Computed values

crystal	symmetry	case	experiment	method	remark	calculated Eg^dir [eV]
rock-salt ClNa	Fm-3m, no. 225	(001) surface plane, d_slab = 5.6 Å	bulk ClNa (Fm-3m): band gap 9.0 eV (approximate, optical absorption)	HSE06@PBE	-	6.378
HgSSeZn	P3m1, no. 156	(11-20) surface plane, d_slab = 6.0 Å	-	HSEsol	-	2.467
Bi2InS6Sb	Cm, no. 8	-	-	HSE06@PBE	-	1.511
SrHfO3	Pnma	-	SrHfO3 (Pnma): band gap 6.1 eV (film, spectroscopic ellipsometry)	HSE06@PBE	-	6.122
S2Se4Sn3	Cm, no. 8	-	-	optB88-vdW	-	0.691
AlHSnSr	P3m1, no. 156	(11-20) surface plane, d_slab = 6.7 Å	-	r2SCAN	-	0.690
MoO6W	Pm, no. 6	2D sheet, 1-layer-thick film	-	LDA	-	2.115
Cd2Zn3S4Se	R3m	(11-20) surface, 5.9 Å film	-	r2SCAN	-	2.422
AlGaN2	P3m1, no. 156	-	-	LAK	-	3.603
YScAl2N4	R-3m	(11-20) surface, 7.8 Å film	-	PBEsol	-	0.978
NaYAsBr	R3m	(11-20) surface, 16.5 Å film	-	LDA	-	1.511
GaInN2	I-42d, no. 122	(110) surface plane, d_slab = 3.4 Å	In0.5Ga0.5N (alloy, wurtzite, P63mc): band gap 1.75 eV (film, 295 K, optical absorption)	PBE0@PBE	-	3.349
rhombohedral In2O3	-	(0001) surface plane, d_slab = 9.8 Å	bulk In2O3 (bixbyite, Ia-3): band gap 2.9 eV	HSE06@PBE	-	2.642
GeSc2Te4	I-4m2, no. 119	-	-	HSE06	-	0.732
N2OSi2	Cmc2_1, no. 36	-	-	HSE06@PBE	-	6.511
BrPZn2	P3m1, no. 156	-	-	TPSS	doubtful: the gap is so narrow that the bands may be crossed or inverted	0.031